First-principles data

| Crystal | Symmetry | Case | expt. | Method | Remark | Mean atomic volume [Å³/atom] |
|---|---|---|---|---|---|---|
| ordered Hf0.75Ti0.25O2 | Pmmm, no. 47 | under 3 GPa | - | DFT-PBEsol | - | 10 |
| C48H20Cl4 | P-1, no. 2 | - | volume = 10.75 Å³/atom (200 K, diffraction) | r2SCAN+D3(BJ) | - | 10 |
| Cd5S3Se2 | Cm | - | - | DFT-PBEsol | - | 26 |
| AuS (gold monosulfide) | P21/c, no. 14 | - | - | BEEF-vdW | - | 22 |
| InB3NP3 | Pm | - | - | PET-OMat-S (machine-learned potential) | - | 14 |
| MoAg7 | I4/mmm | - | - | EAM (force field) | not the ground state | 17 |
| AlAu3 | I4/mmm, no. 139 | - | - | r2SCAN-L | - | 17 |
| MgBr2 (magnesium bromide) | Fm-3m, no. 225 | - | - | DFT-PBEsol | - | 26 |
| Ni2CoW2Si4 | P3m1, no. 156 | - | - | DFT-HSE06 | - | 14 |
| ZnMgPb2S4 | Pmm2, no. 25 | - | - | DFT (LDA) | - | 21 |
| Zn3Co | I4/mmm, no. 139 | - | - | DFT-r2SCAN | - | 12 |
| Ba3OS2 | P-3m1 | P3m1 order with 33% unlike pairs | - | DFT-PBEsol | - | 28 |